DFT results

Task: estimate the r²SCAN+rVV10 result for C11H14O5 in P2_1.
Answer: formation energy per atom -0.37 eV/atom

Task: estimate the r²SCAN+U result for AgNiIrF6 in P-31c.
Answer: formation energy per atom -1.71 eV/atom

Task: estimate the r2SCAN result for ZrRuIrSn in I-4m2.
Answer: formation energy per atom -0.63 eV/atom

Q: What does r2SCAN give for Hf2Ti4C3S3 in C2/c?
A: The formation energy per atom is -1.43 eV/atom.

Task: estimate the r2SCAN result for CuNi3Pd2Te8 in R3m.
Answer: formation energy per atom -0.24 eV/atom

Q: What does r²SCAN+rVV10 give for ZnCl2 in Pna21?
A: The formation energy per atom is -1.42 eV/atom.
As measured, it has a formation enthalpy of -415.1 kJ/mol (at 298 K).

Q: What does r²SCAN+rVV10 give for KEu2Cl6 in P-31m?
A: The formation energy per atom is -2.58 eV/atom.

Q: What does r2SCAN give for MgZrTi in P4/nmm?
A: The formation energy per atom is 0.01 eV/atom.

Q: What does r2SCAN give for CaBi2O(PO4)2 in Pnma?
A: The formation energy per atom is -2.27 eV/atom.

Task: estimate the r2SCAN result for Ti3Rh4Si in Pmma.
Answer: formation energy per atom -0.83 eV/atom

Task: estimate the r2SCAN result for V2W2Mo3 in C2/m.
Answer: formation energy per atom -0.09 eV/atom

Task: estimate the r²SCAN+rVV10 result for C10H18Cl2CoN6 in P-1.
Answer: formation energy per atom -0.21 eV/atom

Task: estimate the r2SCAN result for Mg3Rh4Si in I4/mmm.
Answer: formation energy per atom -0.70 eV/atom

Q: What does r²SCAN+rVV10 give for Na3La2CeS6 in C2/m?
A: The formation energy per atom is -2.11 eV/atom.

Task: estimate the r²SCAN+rVV10 result for KTl2RuBr6 in R-3.
Answer: formation energy per atom -0.90 eV/atom

Task: estimate the r2SCAN result for Y4GaPS2 in P2/m.
Answer: formation energy per atom -1.78 eV/atom

Q: What does r²SCAN+rVV10 give for La3IrAs in Cmcm?
A: The formation energy per atom is -1.01 eV/atom.

Q: What does r2SCAN give for K3Sc3TcO8 in R-3m?
A: The formation energy per atom is -2.79 eV/atom.

Q: What does r2SCAN give for KNaPuF6 in P-31c?
A: The formation energy per atom is -3.49 eV/atom.

Q: What does r2SCAN give for Ca2MgAu6 in P-3m1?
A: The formation energy per atom is -0.60 eV/atom.

Task: estimate the r2SCAN result for Pu2TcIn in P4/mmm.
Answer: formation energy per atom -0.23 eV/atom

Q: What does r2SCAN give for V10Ga6C in P-31m?
A: The formation energy per atom is -0.35 eV/atom.

Task: estimate the r2SCAN result for Mg2Pd4InSn in R-3m.
Answer: formation energy per atom -0.69 eV/atom

Task: estimate the r²SCAN+rVV10 result for Na2BiAsSe4 in P2/m.
Answer: formation energy per atom -0.70 eV/atom

Task: estimate the r2SCAN result for LaNiGe3 in Cmmm.
Answer: formation energy per atom -0.63 eV/atom

Task: estimate the r²SCAN+rVV10 result for BaBiAuSe3 in P2_1/m.
Answer: formation energy per atom -0.95 eV/atom

Task: estimate the r2SCAN result for Ba2AuAl6Si4 in R-3m.
Answer: formation energy per atom -0.38 eV/atom

Task: estimate the r2SCAN result for Rb3CdB5O10 in P2_1/c.
Answer: formation energy per atom -2.40 eV/atom

Task: estimate the r²SCAN+rVV10 result for Li2Sb4S7 in P-1.
Answer: formation energy per atom -0.57 eV/atom

Q: What does r2SCAN give for Sc3Zr2Bi3 in P63/mcm?
A: The formation energy per atom is -0.62 eV/atom.

Task: estimate the r²SCAN+U result for Rb3U2NpO9 in P-3m1.
Answer: formation energy per atom -3.07 eV/atom

Task: estimate the r2SCAN result for NbCoGa in R3m.
Answer: formation energy per atom -0.26 eV/atom